Simulation summary

DFT (r2SCAN) gives ScInN2 (R3m) an E_form of -0.97 eV/atom.
DFT (PBEsol) gives ordered BeZn2STe0.5Se1.5 (C2) a direction-averaged hole mass mh (harmonic mean) of 0.312 m_0, a shear modulus (VRH average) of 34.18 GPa, an aggregate Young's modulus Y (VRH) of 88.24 GPa, a ν_VRH of 0.291 and a polycrystalline longitudinal elastic wave velocity vl of 4.890 km s⁻¹.
HSEsol gives TaRuCoPt (P2/m) a volume of 13.5 A^3/atom.
HSE06+D3 predicts that stibnite Sb2S3 (Pnma) has a volume of 24.6 A^3/atom. Measurements on it find a volume of 24.41 Å³/atom (diffraction).
DFT (r2SCAN) predicts that ordered Cs0.25Rb0.25Li0.5I (Imm2) (-1% biaxial strain in the (100) plane) has a volume of 41.2 A^3/atom.
hybrid DFT (HSE06) gives MnCo2CuN (P4/mmm) a lowest zone-centre optic mode frequency (negative when imaginary) of 156.1 cm-1.
r2SCAN+D3(BJ)-ATM gives Na2YKI5Br (P1) a volume of 39.8 A^3/atom.
optB88-vdW predicts that AgIn3Sb2Te2 (P-4m2) (+1% biaxial strain in the (001) plane) has a volume of 36.7 A^3/atom.